Task: estimate the DFT (r2SCAN) result for 1T-tantalum disulfide (wavelength: 1550, thickness: 10).
Answer: b* (yellowness/blueness) 21, CIELAB chroma 21, solar absorptance of a flat surface 55 %, daylight transmittance at a film thickness of 10 nm 58 %, spectral width of the hyperbolic region 0.40 eV and difference in reflectivity between polarization directions at a wavelength of 1550 nm 77 points

Q: What does r²SCAN+rVV10 give for SbOCl (C2/c)?
A: The volume per atom is 22 Å³ per atom.
Experimentally, SbOCl (P21/c) has a volume of 22.66 Å³/atom (diffraction).

Q: What does DFT (r2SCAN) give for cubic sodium tungstate (Fd-3m, no. 227)?
A: The ε_elec from r2SCAN is 2.73.

Q: What does r²SCAN, from the Fermi surface give for NaW3O9 (P-3m1)?
A: The mean plasma frequency is 4.13 eV.

Task: estimate the DFT (r2SCAN) result for rhombohedral Co2Rb3H9 (R3m, no. 160).
Answer: E_form -0.2 eV per atom

Task: estimate the DFT (r2SCAN) result for monoclinic Zn3Cd4Tm2 (C2/m, no. 12).
Answer: density 9.22 g/cm^3 and DOS at EF 0.28 per eV per atom

Q: What does DFT (r2SCAN) give for rhombohedral In2Li3 (R-3m, no. 166)?
A: The bulk resistivity at room temperature is 12 μΩ-cm.

Task: estimate the BEEF-vdW result for monoclinic MoSrNaN3 (Cc, no. 9).
Answer: density 3.89 g/cm^3

Q: What does DFT (r2SCAN) give for tetragonal InKS2 (I-42d, no. 122)?
A: The E_form is -1.1 eV per atom.

Task: estimate the DFT (r2SCAN) result for tetragonal Ni2CaGe2 (I4/mmm, no. 139).
Answer: volume per atom 16 Å³ per atom

Q: What does DFT (r2SCAN) give for monoclinic ReNaN2 (P2_1/m, no. 11)?
A: The density is 9.15 g/cm^3, the decomposition energy (negative if stable) is 233 meV/atom, the cohesive energy is 4.81 eV per atom and the DOS at EF is 0.19 per eV per atom.

Q: What does rev-vdW-DF2 give for orthorhombic WTaTe4 (Pmn2_1, no. 31)?
A: The E_form is -0.2 eV per atom.